First-principles data

r2SCAN meta-GGA run on La2FeReN5 in No. 123 finished: volume = 12.8 Å³/atom
r2SCAN meta-GGA run on Ag2HgS2 in P21/c finished: volume = 23.9 Å³/atom [experiment: volume = 20.34 Å³/atom (diffraction)]
r2SCAN meta-GGA run on Sr3Cr2Ir2O12 in No. 224 finished: volume = 12.0 Å³/atom
r2SCAN+rVV10 run on CsMgSb in No. 194 finished: volume = 40.3 Å³/atom